Task: estimate the r2SCAN meta-GGA result for Cu₂HfO₅ [C2/m].
Answer: maximum magnetic moment on an individual atom 0.66 μB and magnitude of the spin polarization at the Fermi level 0.00 %

Q: What does r2SCAN+rVV10 give for Cs₂CaTe₂ [Ibam]?
A: The magnetic moment per atom is 0.00 Bohr magnetons per atom.

Q: What does r2SCAN+U give for CrVF₅ [C2/c]?
A: The atomic volume is 13.1 Å³ per atom.

Q: What does r2SCAN meta-GGA give for antiperovskite FeCo₃N?
A: The maximum magnetic moment on an individual atom is 3.29 μB, the saturation magnetization is 1.81 T, the magnitude of the spin polarization at the Fermi level is 80 % and the FM stabilisation energy against the most favourable competing order is 103 meV per magnetic atom.

Task: estimate the r2SCAN+rVV10 result for NaCrTe₂ [Fd3̄m].
Answer: maximum magnetic moment on an individual atom 3.27 μB, saturation magnetization 0.34 T and FM stabilisation energy against the most favourable competing order 24 meV per magnetic atom
Experiment gives NaCrTe2 (P-3m1) a saturation moment per atom of 0.65 μB (single crystal, in a saturating field, 2 K, SQUID magnetometry).

Task: estimate the r2SCAN+U result for SrAcFeReO₆ [P4/mmm].
Answer: atomic volume 12.7 Å³ per atom

Q: What does r2SCAN+U give for LiFeAsO₄ [Fdd2] (remark: the magnetic order is undecided)?
A: The magnetic moment per atom is 0.00 Bohr magnetons per atom.

Task: estimate the r2SCAN+rVV10 result for ScSb₃S₆ [Pbam].
Answer: enthalpy of formation -0.78 eV per atom

Task: estimate the r2SCAN meta-GGA result for ZnAl₂Si₂ [Cmcm].
Answer: enthalpy of formation 0.04 eV per atom

Q: What does r2SCAN+rVV10 give for the (103) facet of Ac₂O₂Se [I4/mmm]?
A: The ionisation energy is 4.00 eV.

Task: estimate the DD-r2SCANH with spin-orbit coupling result for BiGaO₃ [P4mm].
Answer: lowest direct band-to-band transition energy minus band gap in DD-r2SCANH 0.82 eV

Q: What does r2SCAN+U+rVV10 give for FeAs₂O₄ [P4₂/mbc]?
A: The maximum magnetic moment on an individual atom is 3.43 μB, the saturation magnetization is 0.00 T and the FM stabilisation energy against the most favourable competing order is -36.6 meV per magnetic atom.

Q: What does r2SCAN meta-GGA give for ScW [P4/nmm]?
A: The atomic volume is 20.3 Å³ per atom.

Q: What does r2SCAN+rVV10 give for Au₃P₂ [Cmcm] (no spin)?
A: The ρ is 11.06 g/cm³, the cohesion energy is 3.72 eV per atom and the electronic DOS g(EF) is 0.172 per eV per atom.

Task: estimate the r2SCAN+U result for Sn2MoO6 [Cc].
Answer: magnetic moment per atom 0.22 Bohr magnetons per atom

Task: estimate the r2SCAN+rVV10 result for IrTaNbO7 [Pna21].
Answer: ρ 8.34 g/cm³, signed distance to the hull of all other phases (positive above) 89 meV/atom and cohesion energy 6.59 eV per atom